{"formula": "Sr2O(CN2)", "sg": "Ibam", "xc": "HSE06", "theoretical band gap [eV]": 4.26}
{"formula": "monoclinic AlSI", "sg": "P2₁/m, #11", "xc": "r2SCAN", "theoretical band gap [eV]": 1.98}
{"formula": "Fe21O23", "sg": "P1", "xc": "r²SCAN+U", "theoretical band gap [eV]": 1.21}
{"formula": "orthorhombic Rh₃Zn₅", "sg": "Cmmm, #65", "xc": "r2SCAN", "theoretical band gap [eV]": 0.00}
{"formula": "monoclinic vanadium diphosphide (VP₂)", "sg": "C2/m, #12", "xc": "r2SCAN", "theoretical band gap [eV]": 0.00}
{"formula": "hexagonal yttrium indium oxide (YInO₃)", "sg": "P6₃cm, #185", "xc": "HSE06", "theoretical band gap [eV]": 3.57, "experiment": "band gap 3.8 eV (powder, diffuse reflectance edge)"}
{"formula": "AgBr2Cl", "sg": "Cm", "xc": "HSE06", "theoretical band gap [eV]": 1.78}
{"formula": "orthorhombic Ca₂SnS₄", "sg": "Pnma, #62", "xc": "G0W0 with spin-orbit coupling", "theoretical band gap [eV]": 4.16, "experiment": "Ca2SnS4 (orthorhombic): band gap 2.32 eV"}
{"formula": "triclinic SeS₇", "sg": "P1̄, #2", "xc": "r²SCAN+rVV10", "theoretical band gap [eV]": 1.97}
{"formula": "orthorhombic Co₃Al₂Ge₂", "sg": "Immm, #71", "xc": "r2SCAN", "theoretical band gap [eV]": 0.00}
{"formula": "rhombohedral AgNbF₆", "sg": "R3̄, #148", "xc": "HSE06", "theoretical band gap [eV]": 4.36}
{"formula": "rhombohedral CsBaF₃", "sg": "R3c, #161", "xc": "HSE06", "theoretical band gap [eV]": 7.71}
{"formula": "SrO2", "sg": "Immm", "xc": "r²SCANh", "theoretical band gap [eV]": 3.81}
{"formula": "orthorhombic ytterbium manganite (YbMnO₃)", "sg": "Pnma, #62", "xc": "HSE06", "theoretical band gap [eV]": 2.27, "experiment": "YbMnO3 (P63cm): optical gap 1.35 eV (powder, absorption edge)"}
{"formula": "defect chalcopyrite HgGa2Se4", "sg": "I-4", "xc": "HSE06", "theoretical band gap [eV]": 1.86, "experiment": "band gap 1.95 eV (defect chalcopyrite, 298 K)"}
{"formula": "delafossite CuInO2", "sg": "R-3m", "xc": "HSE06", "theoretical band gap [eV]": 1.73}
{"formula": "Ge3Se2S", "sg": "P3m1", "xc": "HSE06", "theoretical band gap [eV]": 0.66}
{"formula": "orthorhombic silicon monoselenide (SiSe)", "sg": "Cmc2₁, #36", "xc": "DD-RSH-CAM with spin-orbit coupling", "theoretical band gap [eV]": 1.21}
{"formula": "Ba2ScSbO6", "sg": "Fm-3m", "xc": "HSE06", "theoretical band gap [eV]": 5.44, "experiment": "band gap 4.2 eV (powder, diffuse reflectance)"}
{"formula": "CaZn2Sb2", "sg": "P-3m1", "xc": "HSE06 with spin-orbit coupling", "theoretical band gap [eV]": 0.24, "experiment": "band gap 0.26 eV (polycrystal, thermal gap from the Seebeck maximum)"}
{"formula": "NdCBr", "sg": "C2/m", "xc": "HSE06", "remark": "4f levels left out", "theoretical band gap [eV]": 0.00}
{"formula": "tetragonal Ra₄Hf₃O₁₀", "sg": "I4/mmm, #139", "xc": "HSE06", "theoretical band gap [eV]": 5.21}
{"formula": "tetragonal Sc₂Co", "sg": "I4/mcm, #140", "case": "no spin", "xc": "r2SCAN", "theoretical band gap [eV]": 0.00}
{"formula": "V2O3(SeO4)2", "sg": "C2/c", "xc": "HSE06", "theoretical band gap [eV]": 3.80}
{"formula": "monoclinic Pb₂Ti₃O₈", "sg": "C2/m, #12", "xc": "HSE06", "theoretical band gap [eV]": 2.83}
{"formula": "orthorhombic Cs₂As₃", "sg": "Fmmm, #69", "xc": "evGW0", "theoretical band gap [eV]": 1.73}
{"formula": "CaZnSi₂O₆ clinopyroxene", "xc": "HSE06", "theoretical band gap [eV]": 6.17}
{"formula": "rhombohedral Ca₄IrO₆", "sg": "R3̄c, #167", "xc": "HSE06", "theoretical band gap [eV]": 1.36}
{"formula": "cubic Rb₂Pb₂S₃", "sg": "I2₁3, #199", "xc": "GW (G₀W₀@HSE06)", "theoretical band gap [eV]": 2.83}
{"formula": "tetragonal Li₃SrCuN₂", "sg": "I4₁md, #109", "xc": "HSE06", "theoretical band gap [eV]": 1.34}
{"formula": "YGG (yttrium gallium garnet)", "xc": "DD-r²SCANH with spin-orbit coupling", "theoretical band gap [eV]": 6.59, "experiment": "optical gap 5.93 eV (8 K, host exciton peak)"}
{"formula": "BaSrMgTeO6", "sg": "F-43m", "xc": "r2SCAN", "theoretical band gap [eV]": 3.14}